Calculated properties

r²SCAN+SOC gives a Nb(Zr) center in YZrMo4 (space group F-43m) (1 of 4 replaced) a density of states N(E) averaged over approximately EF ± 0.4 eV of 0.787 states/eV per atom. DFT-HSE06 gives the (11-20) surface of CoCu2 (space group P-6m2) (film thickness 7.4 Å) a workfunction of 4.3 eV. r²SCAN0 predicts that In5GaAl3As9 (space group P1) (close dopant pair) has a calculated widest DOS gap near the Fermi level EF of 2.029 eV and a calculated E_gap (HOMO-LUMO) of 2.029 eV. SCAN+rVV10 gives the (100) surface of Al5P4Sb (space group I-4) (film thickness 4.4 Å) an ionisation energy of 5.3 eV. DFT (LDA) gives the (100) surface of Al2BP3 (space group Imm2) (film thickness 5.4 Å) a conduction band minimum below the vacuum level of 5.4 eV. DFT-r2SCAN predicts that CsRb3C4O4 (space group Amm2) (remark: doubtful: the cell and its end members may not have kept one structure) has a mixing enthalpy with respect to I4/mmm CsCO and I4/mmm RbCO of 8.260 meV/atom. DFT-r2SCAN predicts that CaH2PbO2Br2 (space group Cm) has a min. internuclear distance of 0.966 Å. DFT-r2SCAN gives SrPtSbAs (space group Amm2) a density ρ of 8.110 g/cm3, a mean nearest-neighbour (NN) spacing of 2.758 Å, a length of lattice vector a of 4.917 Å, a unit cell dimension b of 4.576 Å, a c of 17.45 Å and an average distance between As and its 3 nearest neighbours of 2.650 Å. DFT-r2SCAN gives Cd6Se4TeS (space group C222) a transverse sound velocity vt of the polycrystalline aggregate of 1.676 km/s and an elastic-constant Debye temperature TD of 182.4 K. DFT-PBEsol predicts that Cd4SeS3 (space group P-43m) has a Δn (ne − no) of 0.000. DFT-r2SCAN gives the (0001) surface of Ta4Mo (space group R-3m) (film thickness 14.1 Å) a density of states N(E) averaged over approximately EF ± 0.2 eV of 1.188 states/eV per atom. DFT-HSE06 predicts that an Au(Pb) center in PbTi3O7 (space group P21/m) (1 of 4 replaced) (remark: doubtful) has a calculated widest DOS gap near the Fermi level EF of 1.612 eV. sX-LDA gives a sheet of Bi2Sb2STe5 (space group P2/m) (2 ML) a calculated smallest direct gap of 0.696 eV. DFT (LDA) predicts that a V(Zn)⁰ center (site 2 of 2) in Cd3Zn4Se7 (space group R3) (vs. pure elements, 42 atoms/cell) (remark: doubtful: it includes the strain energy of another functional's geometry) has a formation enthalpy of 3.3 eV. DFT (LDA) gives a V(Se)⁰ center (next to 2 Al and 1 P) in AlPSe3 (space group C2/m) (calculated in a cell of 30 atoms) (remark: doubtful: the moment doesn't fit the electron count, so bands are partly filled on this k-mesh) a net magnetic moment of the simulation cell (spin only) of 0.993 μ_B and a largest local spin magnetic moment μ_spin of 0.224 μ_B. OFR2 predicts that Zr substituting for In (6-fold site) in Pt2In3 (space group P-3m1) (1 in 18) (remark: doubtful: it includes the strain energy of another functional's geometry) has a substitution energy of -0.7 eV. vdW-DF2 gives Y5Ir2In4 (space group Pbam) a density of states N(E) averaged over approximately EF ± 0.4 eV of 0.597 states/eV per atom. r²SCAN+rVV10 gives the (110) surface of MoNi2Al (space group P4/mmm) (film thickness 3.8 Å) a density of states N(E) averaged over approximately EF ± 0.2 eV of 0.806 states/eV per atom. DFT-r2SCAN gives the (100) surface of Sc2Ni2Si (space group Immm) (film thickness 5.8 Å) a workfunction of 4.0 eV. DFT-PBEsol gives TaW3Mo2N6 (space group P3m1) a length of lattice vector a of 2.940 Å and a c of 18.82 Å. optPBE-vdW predicts that a S(Cu)⁰ center in BaCu3S3 (space group R-3) (vs. pure elements, 28 atoms/cell) (remark: doubtful: it includes the strain energy of another functional's geometry) has a formation enthalpy of 1.7 eV. r²SCAN+SOC gives the (11-20) surface of SrCaAu2Ga2 (space group P-3m1) (film thickness 9.1 Å) a density of states N(E) averaged over approximately EF ± 0.2 eV of 0.544 states/eV per atom. HSEsol gives the (11-20) surface of KCrS2 (space group P-3m1) (film thickness 7.2 Å) an ionisation energy of 4.3 eV. r²SCAN+rVV10 gives MgV2P2O10 (space group C2/m) a largest local spin magnetic moment μ_spin of 0.787 μ_B. PET-OMat-S (machine-learned potential) predicts that BaFe2Si2 (space group I4/mmm) has an enthalpy of formation of -0.3 eV/atom. DFT-r2SCAN predicts that the (10-10) surface of InSnBr3 (space group R-3) (8.9 Å film) (remark: doubtful: it includes the strain energy of another functional's geometry) has a specific surface energy of 0.1 J/m^2. DFT-PBEsol predicts that a neutral B-on-As antisite in AlB2PAs2 (space group Imm2) (30-atom cell, from the pure elements) has a formation enthalpy of 2.5 eV. DFT-PBEsol gives Sn substituting for Ti in C54 TiSi2 (space group Fddd) (1 in 12) a substitution energy of 4.7 eV. DFT-r2SCAN predicts that LuSeH (space group P-6m2) has a length of lattice vector a of 3.744 Å, a c of 3.842 Å, a density ρ of 9.079 g/cm3, a mean nearest-neighbour (NN) spacing of 2.405 Å and an average distance between Se and its 12 nearest neighbours of 2.892 Å. Experiment gives LuSeH (P-6m2) a = 3.747 Å. r²SCAN+rVV10 predicts that the (11-20) surface of ZnInAsTe (space group R3m) (8.6 Å film) has a specific surface energy of 0.6 J/m^2. DFT-PBEsol predicts that KRbCd2Ir2Cl12 (space group C2) (remark: doubtful) has a reciprocal of the direction-averaged inverse hole effective mass of 2.754 m0. rVV10 gives ZrTiS2Se2 (space group P2/m) a K0 of 38 GPa.